First-principles data

With DFT-PBE, we obtain for Sc2GaN3 [P-3m1] (-0.75% biaxial strain in the (0001) plane) (remark: without LO-TO splitting) a highest zone-center phonon of 641 cm⁻¹. With DFT-r2SCAN, we obtain for the titanium vanadium silicide TiVSi4 [F222] (under 3 GPa) a density of states within about 0.2 eV of the Fermi level of 0.307 states/eV per atom. Calculations on AgNS2 [Imm2] (under 8 GPa) with r2SCAN+D3(BJ) yield a volume of 14.9 Å³ per atom. Calculations on the tantalum tungsten nitride TaWN2 [Pmm2] with DFT-PBEsol yield a lattice constant a of 2.862 Å, a lattice constant b of 2.888 Å, a lattice constant c of 4.997 Å, a density of 15.79 g/cm³, a mean distance to the nearest neighbour of 2.195 Å and a shortest distance from W to its first shell of neighbours of 2.190 Å. Calculations on ordered Sr0.5Ca0.5 [Pm-3m] with DFT-PBE (remark: doubtful: it includes the strain energy of another functional's geometry) yield a formation energy of 0.03 eV per atom. Calculations on the yttrium holmium nitride YHo3N4 [Pm-3m] with DFT-r2SCAN yield a largest spin moment on one atom of 3.941 μB. Calculations on PbScPBr2 [P-6m2] with r2SCAN+rVV10 yield a hole mass (harmonic mean over directions) of 1.299 m_e. Calculations on fcc palladium with DFT-PBEsol yield an elastic constant C44 of 77.24 GPa, a Poisson's ratio (Hill average) of 0.379, a longitudinal speed of sound in a polycrystal of 4.769 km/s, a transverse speed of sound in a polycrystal of 2.103 km/s and an elastic Debye temperature of 289.7 K. Experimentally, it has a C44 of 70.77 GPa (single crystal, 220 K), a Poisson's ratio of 0.38 (polycrystalline average), a longitudinal speed of sound of 4.68 km/s (polycrystal), a transverse speed of sound of 1900 m/s (fcc) and a Debye temperature of 275 K. With PET-OMAD-S (machine-learned potential), we obtain for rock-salt boron nitride (remark: doubtful: it includes the strain energy of another functional's geometry) an energy relative to the P63/mmc structure of 1647 meV/atom. With PET-MAD-S 1.6 (machine-learned potential), we obtain for the hafnium molybdenum nitride HfMo2N3 [Cm] a bulk modulus of 268 GPa. With PET-OMAD-S (machine-learned potential), we obtain for ordered In0.4Ga0.6As [Imm2] ((001)-plane biaxial strain: -2.4%) a volume of 24.2 Å³ per atom. With DFT-PBEsol, we obtain for the tin cadmium mercury selenide SnCdHgSe3 [P3m1] a volume of 31.1 Å³ per atom.